Computed values

formula	symmetry	system	measured	theory	remark	result
Fe2CoPd3	P2/m, no. 10	-	-	DFT-LDA	-	cell volume per atom 13 A^3/atom
MgHfPtZn	F-43m, no. 216	-	-	BEEF-vdW	-	E_form -0.6 eV/atom
Cd3N2	C2/m	on the lattice of Ca3N2	-	DFT (PBEsol)	without LO-TO splitting	highest Γ-point phonon frequency 502 1/cm
MgCdZn2Te3S	Cm	-	-	DFT (PBEsol)	doubtful	low-frequency dielectric constant 11
VIr2Zn	P4/mmm, no. 123	-	-	hybrid DFT (HSE06)	-	elastic Debye temperature θD 354.3 K
FeC4O4	Ibam	-	-	r2SCAN+rVV10+SOC	-	cell volume per atom 14 A^3/atom
CaAl2O4	P21/m	-2.4% uniaxial strain along [100]	unstrained CaAl2O4 (P21/c): volume 12.76 Å³/atom (diffraction)	r2SCAN-L	-	cell volume per atom 10 A^3/atom
half-Heusler CuMgSb	-	-	volume 19.55 Å³/atom (diffraction)	MACE-MPA-0 (machine-learned potential)	-	cell volume per atom 21 A^3/atom